{"compound": "ordered Nb₀.₇₅Ta₀.₂₅O₂", "space_group": "Pmmm", "method": "MACE-MPA-0 (machine-learned potential)", "VRH shear modulus G [GPa]": 71.85, "isotropic Young's modulus in the Voigt–Reuss–Hill (VRH) scheme [GPa]": 195.1, "VRH Poisson's ratio": 0.357, "aggregate compressional wave velocity VP [km/s]": 6.970, "polycrystalline shear wave velocity [km/s]": 3.282, "θD from the mean sound velocity [K]": 477.8}
{"compound": "Mg₂SnSi₂O₈", "space_group": "C2/m", "method": "DFT (PBEsol)", "conduction-band effective mass [m_0]": 0.39}
{"compound": "Pd₂Au₂In₃Sn", "space_group": "Pmm2", "method": "PET-OMat-S (machine-learned potential)", "remark": "without LO-TO splitting", "ω_max(Γ) [cm-1]": 161}
{"compound": "Mg2ZrTiO6", "space_group": "R3", "method": "CHGNet 0.3.0 (machine-learned potential)", "V/N [Å³/atom]": 11}
{"compound": "MnFe₃Ni₁₂", "space_group": "P4/mmm", "method": "r2SCAN meta-GGA", "DOS within ~0.4 eV of EF [states/eV per atom]": 0.547, "DOS spin polarization near EF [%]": -46.93, "maximum site-projected spin moment [μB]": 3.661}
{"compound": "BrI", "space_group": "P63/mmc", "method": "rev-vdW-DF2", "DOS within ~0.2 eV of EF [states/eV per atom]": 0.986, "mean Fermi speed [10⁵ m/s]": 1.767, "energy difference ΔE with respect to the Cmcm phase [meV atom⁻¹]": 379.5}
{"compound": "Na₈SF₆", "space_group": "R3̄", "system": "on the lattice of Ag8SF6", "method": "HSE12s", "computed Eg [eV]": 4.1}
{"compound": "MnNiAl₂", "space_group": "P4/mmm", "expt.": "Ni0.5Mn0.5Al (alloy, Pm-3m): saturation moment per atom = 0.385 μB (4 K, vibrating sample magnetometry)", "method": "r2SCAN meta-GGA", "total magnetic moment per atom [μB per atom]": 0.7}
{"compound": "Fe₁₂Co₃Ni", "space_group": "Pm3̄m", "method": "HSE06 hybrid DFT", "remark": "doubtful: it includes the strain energy of another functional's geometry", "formation energy from the elements [eV per atom]": -0.2}
{"compound": "Pb₄SnSTe₄", "space_group": "I4/mmm", "system": "-2.4% uniaxial strain along [001]", "method": "DFT-LDA", "elastic strain energy [meV atom⁻¹]": 8.739, "longitudinal stress in uniaxial tension (+) or compression (−) [GPa]": -3.930}
{"compound": "CoNi₄Ag₃", "space_group": "Cmmm", "method": "HSE06 hybrid DFT", "total magnetic moment per atom [μB per atom]": 0.7}
{"compound": "InBi", "space_group": "P4/mmm", "system": "at 2 GPa", "method": "TASK", "remark": "doubtful", "mean Fermi speed [10⁵ m/s]": 9.738}
{"compound": "rock salt CrC", "method": "r2SCAN meta-GGA", "remark": "doubtful", "aggregate compressional wave velocity VP [km/s]": 8.381, "polycrystalline shear wave velocity [km/s]": 4.279, "θD from the mean sound velocity [K]": 688.2}
{"compound": "Na2BaSrB2O6", "space_group": "Cm", "system": "-2% biaxial strain in the (100) plane", "method": "r2SCAN meta-GGA", "conduction-band effective mass [m_0]": 0.56}
{"compound": "Zr₂NiAs₂", "space_group": "P6₃/mmc", "method": "DFT-LDA", "V/N [Å³/atom]": 17}
{"compound": "MgAl₂GeO₆", "space_group": "P3̄m1", "system": "-0.8% biaxial strain in the (0001) plane", "method": "HSE06+D3", "computed Eg [eV]": 1.9}
{"compound": "defect chalcopyrite HgGa₂Se₄", "system": "+3% uniaxial strain along [001]", "expt.": "unstrained HgGa2Se4 (thiogallate, I-4): smallest direct gap = 1.95 eV (300 K, optical)", "method": "HSE06@PBE", "computed direct band gap [eV]": 1.745}
{"compound": "Cu2HgPbS3Se", "space_group": "Cm", "method": "PET-OMAD-S (machine-learned potential)", "remark": "without LO-TO splitting", "ω_max(Γ) [cm-1]": 280}
{"compound": "H₄Pb₂CuO₄Br₂", "space_group": "P4mm", "method": "TASK", "maximum site-projected spin moment [μB]": 0.665}
{"compound": "CsK3S2", "space_group": "I-42d", "method": "HSE06 hybrid DFT", "formation energy from the elements [eV per atom]": -1.1}
{"compound": "CsNpAgS3", "space_group": "Cmcm", "system": "+1.2% biaxial strain in the (001) plane", "method": "r2SCAN meta-GGA", "maximum site-projected spin moment [μB]": 3.177}
{"compound": "MnPt₂Pd₈", "space_group": "C2/m", "system": "spins alternating (001) planes", "method": "r2SCAN meta-GGA", "DOS within ~0.4 eV of EF [states/eV per atom]": 1.241, "maximum site-projected spin moment [μB]": 4.278, "energy relative to the FM-initialized state [meV per Mn atom]": 20.82}
{"compound": "W₂Mo₄AlGa", "space_group": "P1", "method": "SevenNet-0 (machine-learned potential)", "formation energy from the elements [eV per atom]": -0.2}
{"compound": "Mo2ReS4Se2", "space_group": "Cm", "system": "-1.5% biaxial strain in the (001) plane", "method": "r2SCAN+D3(BJ)", "V/N [Å³/atom]": 18}
{"compound": "Ag3TeO3F3", "space_group": "R3", "method": "r2SCAN-L", "formation energy from the elements [eV per atom]": -1.1}
{"compound": "GaAlS2", "space_group": "P-6m2", "method": "SCAN+rVV10", "formation energy from the elements [eV per atom]": -0.9}
{"compound": "Y₂Hg₂In", "space_group": "P4/mbm", "method": "v2-sregTM", "DOS within ~0.2 eV of EF [states/eV per atom]": 0.618}
{"compound": "C₈H₁₄O₆Te₂", "space_group": "P1̄", "method": "HSE06+D3", "crystallographic density Dx [g/cc]": 2.659, "average nearest-neighbour interatomic distance [angstrom]": 1.173, "unit cell dimension a [angstrom]": 6.735, "unit cell dimension b [angstrom]": 6.956, "cell parameter along the c axis [angstrom]": 7.145, "avg. 1NN shell distance (Te site) [angstrom]": 1.891}
{"compound": "Rb₂TiWN₄", "space_group": "I4̄", "system": "-1% biaxial strain in the (001) plane", "method": "HSE06 hybrid DFT", "V/N [Å³/atom]": 18}
{"compound": "MnCo₄Ga₃", "space_group": "Pmmm", "method": "DFT (PBEsol)", "V/N [Å³/atom]": 12}
{"compound": "Ga₂InNAs₂", "space_group": "P3m1", "method": "PET-OMat-S (machine-learned potential)", "VRH shear modulus G [GPa]": 11.55, "isotropic Young's modulus in the Voigt–Reuss–Hill (VRH) scheme [GPa]": 32.62, "elastic stiffness constant C11 [GPa]": 66.98, "elastic stiffness constant C12 [GPa]": 62.60, "elastic stiffness constant C13 [GPa]": 43.23, "elastic stiffness constant C33 [GPa]": 140.3}
{"compound": "ordered Ge₀.₃₇₅Si₀.₆₂₅", "space_group": "Fmm2", "method": "PET-MAD-S 1.6 (machine-learned potential)", "V/N [Å³/atom]": 21}